{"formula": "Sr2LaNbO6", "sg": "C2/m", "xc": "HSE06", "computed band-gap energy [eV]": 4.71}
{"formula": "NiAuBi2", "sg": "P-3m1", "case": "at the lattice parameters of NiAuSn2", "xc": "HSE06", "remark": "doubtful", "average Fermi velocity [10⁵ m/s]": 9.117}
{"formula": "NaKSeS", "sg": "P3m1", "xc": "MACE-MPA-0 (machine-learned potential)", "E_form [eV atom⁻¹]": -0.81}
{"formula": "SiGeO4", "sg": "P1", "case": "+1% biaxial strain in the (100) plane", "xc": "r2SCAN", "computed band-gap energy [eV]": 5.13}
{"formula": "Fe2Ni4MgHgN2", "sg": "I4/mmm", "xc": "MACE-MPA-0 (machine-learned potential)", "G_Hill [GPa]": 61.07, "E_VRH [GPa]": 160.2, "max. Γ phonon freq. (computed cell) [cm^-1]": 581.0, "mixing energy relative to FeNi2HgN and FeNi2MgN in the P4/mmm structure [meV atom⁻¹]": 1.494, "polycrystalline Poisson's ratio ν (Hill average)": 0.311, "v_L (polycrystal) [km s⁻¹]": 5.097}
{"formula": "ordered Al0.5In1.5S3", "sg": "Cm", "xc": "r2SCAN", "conduction-band effective mass [m_0]": 0.33}
{"formula": "NaScH4", "sg": "Cmcm", "xc": "GAM", "remark": "doubtful", "hole eff. mass (directional harmonic avg.) [m_0]": 1.926}
{"formula": "Sn2TiTe6", "sg": "C2/m", "xc": "HSE06", "computed band-gap energy [eV]": 0.00}
{"formula": "MgZn4Se5", "sg": "I-4m2", "case": "on the lattice of MgZn4S5", "xc": "r2SCAN", "softest optical mode frequency at q = 0 (negative if unstable) [cm^-1]": 32.35, "average ε_∞": 5.875, "isotropically averaged refractive index n(λ → ∞)": 2.424, "birefringence n_∥ − n_⊥ relative to the optic axis": -0.024}
{"formula": "ZrPdAuZn", "sg": "F-43m", "xc": "TM", "computed band-gap energy [eV]": 0.00}
{"formula": "YScIn2N4", "sg": "C2/m", "case": "ε_biax = +2.4% in the (001) plane, all other strains zero", "xc": "LDA", "computed lowest direct bandgap [eV]": 1.725}
{"formula": "SnHfO3", "sg": "P2_1/m", "xc": "MN15-L", "hole eff. mass (directional harmonic avg.) [m_0]": 0.908}
{"formula": "Hf8TeSeS2", "sg": "Imm2", "xc": "SevenNet-l3i5 (machine-learned potential)", "volume [Å3/atom]": 21.0}
{"formula": "Ir5Ni", "sg": "P4/mmm", "case": "+2% biaxial strain in the (110) plane", "xc": "PBEsol", "density of states within about 0.2 eV of the Fermi energy [states/eV per atom]": 1.131, "total energy per atom referenced to zero strain [meV atom⁻¹]": 19.02, "avg. in-plane stress (+ = tension) [GPa]": 10.92}
{"formula": "Ti2MoCu", "sg": "Fm-3m", "xc": "r2SCAN", "calculated density [g/cm3]": 7.126, "mean nearest-neighbour distance [Å]": 2.683, "lattice parameter along the a axis [Å]": 6.196, "average distance from the Cu site to its 8 nearest neighbors [Å]": 2.683}
{"formula": "Mg4ZnGa", "sg": "I422", "xc": "HSE06", "softest optical mode frequency at q = 0 (negative if unstable) [cm^-1]": 108.2}
{"formula": "C54 RuAl2", "case": "under biaxial strain of -1% in the (100) plane", "xc": "HSE06", "volume [Å3/atom]": 13.4}
{"formula": "TaRuPt4", "sg": "F-43m", "xc": "HISS", "softest optical mode frequency at q = 0 (negative if unstable) [cm^-1]": -55.28}
{"formula": "NbMo2C2", "sg": "R-3m", "xc": "r2SCAN", "volume [Å3/atom]": 12.0}
{"formula": "BaYF5", "sg": "P4/mmm", "xc": "PBEsol", "ε(0)": 13.4}
{"formula": "SrPb2Bi", "sg": "P4/mmm", "case": "under biaxial strain of +1.6% in the (110) plane", "xc": "PET-OMat-S (machine-learned potential)", "remark": "without LO-TO splitting", "highest phonon wavenumber at q = 0 (without LO–TO splitting) [cm^-1]": 115}
{"formula": "MoSi2-type Zr2Pd", "sg": "I4/mmm", "xc": "PET-MAD-S 1.6 (machine-learned potential)", "remark": "without LO-TO splitting", "highest phonon wavenumber at q = 0 (without LO–TO splitting) [cm^-1]": 209}
{"formula": "BaSr2Mg", "sg": "P4/mmm", "xc": "PBEsol", "direction-averaged resistivity scaling figure of merit (ρ_0λ) [10⁻¹⁶ Ω m²]": 22.74, "ρ_0λ within the basal plane [10⁻¹⁶ Ω m²]": 20.93, "ρ × λ parallel to the c axis [10⁻¹⁶ Ω m²]": 27.49, "polycrystalline Poisson's ratio ν (Hill average)": 0.246, "v_L (polycrystal) [km s⁻¹]": 2.828, "S-wave velocity of the polycrystalline material [km s⁻¹]": 1.642}
{"formula": "ordered Mg0.2Zn0.8O", "sg": "I4/mmm", "experiment": "Mg0.2Zn0.8O (wurtzite, P63mc): band gap = 3.58 eV (film, 300 K, UV-Vis transmittance and reflectance)", "xc": "optB88-vdW", "computed band-gap energy [eV]": 1.47}
{"formula": "Zr2Hf3Ir", "sg": "R-3m", "xc": "r2SCAN", "calculated density [g/cm3]": 11.85, "mean nearest-neighbour distance [Å]": 2.799, "lattice parameter along the a axis [Å]": 5.966, "c-axis length [Å]": 12.41, "average distance from the Hf site to its 12 nearest neighbors [Å]": 3.081}
{"formula": "BaAlIn2Ge", "sg": "Imm2", "xc": "PET-OMat-S (machine-learned potential)", "G_Hill [GPa]": 13.85, "E_VRH [GPa]": 37.12, "polycrystalline Poisson's ratio ν (Hill average)": 0.340, "v_L (polycrystal) [km s⁻¹]": 3.200, "S-wave velocity of the polycrystalline material [km s⁻¹]": 1.577, "elastic Debye temperature θ_D [K]": 174.0}
{"formula": "Fe3GaAl2", "sg": "P4/mmm", "case": "-1.2% biaxial strain in the (001) plane", "xc": "AM05", "density of states within about 0.2 eV of the Fermi energy [states/eV per atom]": 1.098, "spin polarization near the Fermi level [%]": -70.68, "highest spin moment of any atom [μB]": 0.773, "total energy per atom referenced to zero strain [meV atom⁻¹]": -2.583, "avg. in-plane stress (+ = tension) [GPa]": -3.616}
{"formula": "Fe5SiAs", "sg": "P4/mmm", "case": "under biaxial strain of -3% in the (001) plane", "xc": "HSE06", "computed band-gap energy [eV]": 0.00}
{"formula": "V4InSnC2", "sg": "P-6m2", "xc": "PBEsol", "softest optical mode frequency at q = 0 (negative if unstable) [cm^-1]": 72.32}
{"formula": "MgLuNi2P2", "sg": "P-3m1", "xc": "SevenNet-l3i5 (machine-learned potential)", "softest optical mode frequency at q = 0 (negative if unstable) [cm^-1]": 106.8}
{"formula": "WVGeSi3", "sg": "Amm2", "xc": "PBEsol", "v_L (polycrystal) [km s⁻¹]": 7.130, "S-wave velocity of the polycrystalline material [km s⁻¹]": 4.444, "elastic Debye temperature θ_D [K]": 614.2}
{"formula": "Ti4NbCo", "sg": "P4/mmm", "case": "+4.5% shear deformation between [001] and [100]", "xc": "HSEsol", "density of states within about 0.2 eV of the Fermi energy [states/eV per atom]": 0.763, "spin polarization near the Fermi level [%]": 2.60, "highest spin moment of any atom [μB]": 1.529, "total energy per atom referenced to zero strain [meV atom⁻¹]": 6.828, "shearing stress (τ) [GPa]": 3.042}